compound & space group & system & functional & remark & result & experiment \\
\hline
IrAsTe & P213 & - & DFT-r2SCAN & - & V/N 19.9 Å^3/atom & - \\
InSbTe2 & R-3m & Bi substituting for Te, 25% Bi & DFT (LDA) & - & calculated HOMO-LUMO energy gap ΔE$_{HL}$ 0.000 eV & - \\
RbMgAgTe$_{2}$ (rubidium magnesium silver telluride) & - & (100) thin film, ~9 Å thick & PBEsol+D3 & - & valence band maximum below the vacuum level 4.25 eV & - \\
orthorhombic Mg$_{2}$CuGa$_{8}$ intermetallic & Cmmm & Si$_{\mathrm{Ga}}$ defect (site 1 of 3), on 1 of 24 sublattice sites & DFT-r2SCAN & - & lattice parameter a 5.825 angstrom; b 5.841 angstrom; unit-cell parameter c 11.14 angstrom; ⟨d$_{NN}$⟩ (dopant site, 12-fold coordination) 2.920 angstrom; lattice volume change on a per-atom basis -0.382 % & - \\
tetragonal VFe$_{4}$Al$_{3}$ intermetallic & P4/mmm & Co$_{\mathrm{Fe}}$ defect (14-fold site), on 1 of 16 sublattice sites & DFT-PBEsol & - & average DOS within approximately ±0.4 eV of the Fermi level 0.794 states/eV per atom; degree of spin polarisation around E$_{F}$ -41.42 %; largest local spin magnetic moment μ$_{spin}$ 0.714 μB & - \\
orthorhombic Ba$_{2}$MgP$_{2}$ (barium magnesium phosphide) & Cmc2$_{1}$ & - & DFT-PBEsol & - & aggregate shear-wave velocity V$_{S}$ 2.462 km s⁻¹; Debye characteristic temperature from elastic data 263.5 K & - \\
orthorhombic Ti$_{3}$GaC (titanium gallium carbide) & Cmmm & V$_{\mathrm{Ti}}^{×}$ defect (site 3 of 3), 30-atom host supercell & r2SCAN+D3(BJ) & - & average DOS within approximately ±0.4 eV of the Fermi level 0.639 states/eV per atom & - \\
tetragonal Ti$_{5}$TaSb$_{2}$ (titanium tantalum antimonide) & P$\bar{4}$m2 & Ti$_{\mathrm{Ta}}^{×}$ defect, 32-atom host supercell & r2SCAN+SOC & - & average DOS within approximately ±0.4 eV of the Fermi level 1.323 states/eV per atom & - \\
Ta2Nb7 & C2/m & - & DFT-PBEsol & - & V/N 17.6 Å^3/atom & - \\
tetragonal MgLa$_{2}$Ni$_{3}$Sb$_{4}$ (magnesium lanthanum nickel antimonide) & P$\bar{4}$m2 & - & TM & - & average DOS within approximately ±0.4 eV of the Fermi level 0.379 states/eV per atom & - \\
orthorhombic Ga$_{8}$S$_{8}$Te$_{3}$Se & Pmm2 & - & PET-OMat-S (machine-learned potential) & - & bulk modulus 25 GPa & - \\
monoclinic Sr$_{4}$Cu$_{2}$Al$_{3}$ intermetallic & C2/m & - & DFT-r2SCAN & - & lattice parameter a 16.95 angstrom; b 4.042 angstrom; unit-cell parameter c 7.856 angstrom; density 3.639 g/cm³; average nearest-neighbor distance ⟨d$_{NN}$⟩ 2.849 angstrom; conventional-cell β 108.8 degrees & - \\
anti-PbCl2-type Cs$_{2}$S & - & - & DFT-PBEsol & - & V/N 38.5 Å^3/atom & volume 39.93 Å³/atom (diffraction) \\
rhombohedral ScMo$_{2}$Fe$_{9}$ intermetallic & R$\bar{3}$m & V$_{\mathrm{Mo}}^{×}$ defect, 36-atom host supercell & DFT-PBEsol & - & mean outward relaxation of the nearest neighbours around the defect -0.021 angstrom; largest host-atom relaxation distance 0.109 angstrom & - \\
monoclinic CaMgCu intermetallic & P2$_{1}$/c & (110) face, film 8.3 angstroms in thickness & DFT-r2SCAN & - & average nearest-neighbor distance ⟨d$_{NN}$⟩ 2.694 angstrom; geometric slab thickness excluding atomic radii 7.479 angstrom; shortest interatomic contact 2.448 angstrom & - \\
Sr4Ni4Sn7Si & Cm & - & DFT-PBEsol & - & mean nearest-neighbour (NN) distance of silicon for a coordination number of 3 2.521 angstrom; mean nearest-neighbour (NN) distance of tin for a coordination number of 3 2.634 angstrom & - \\
1T-Ta$_{2}$CS$_{2}$ & - & 2D slab, thickness of 2 layers & HSE12 & doubtful & workfunction 5.61 eV & - \\
monoclinic Hf$_{2}$TaSe$_{3}$Te$_{3}$ & Cm & Ta$_{\mathrm{Hf}}^{×}$ defect (next to 2 Se and 4 Te), 27-atom host supercell & HSEsol & - & average DOS within approximately ±0.4 eV of the Fermi level 0.288 states/eV per atom & - \\
BaRu2Ge2 & Fddd & (100) surface, 11.0 Å film & MACE-MPA-0 (machine-learned potential) & - & surface energy per unit area 1.18 J/m^2 & - \\
tetragonal YSc$_{2}$ZrSb$_{2}$ (yttrium scandium zirconium antimonide) & I4mm & V$_{\mathrm{Y}}^{×}$ defect, 30-atom host supercell & DFT-PBEsol & - & average DOS within approximately ±0.4 eV of the Fermi level 1.101 states/eV per atom & - \\
UNi4Zn & F-43m & Ga substituting for Zn, 1 in 4 & LDA+SOC & doubtful: it includes the strain energy of another functional's geometry & ΔE$_{sub}$ -0.24 eV & - \\
tetragonal TaNb$_{2}$Ir intermetallic & P4$_{2}$/mmc & V$_{\mathrm{Ta}}^{×}$ defect, 32-site supercell, all Δμ = 0 relative to the elemental phases & DFT-HSE06 & doubtful: it includes the strain energy of another functional's geometry & formation energy 3.86 eV & - \\
tetragonal Ni$_{4}$S (nickel sulfide) & P$\bar{4}$2$_{1}$c & (001) face, film 5.0 angstroms in thickness & DFT-PBEsol & - & workfunction 5.00 eV & - \\
cubic TiRuFeAl intermetallic & F$\bar{4}$3m & - & MACE-MPA-0 (machine-learned potential) & without LO-TO splitting & highest-frequency Γ mode without LO–TO splitting 327 1/cm & - \\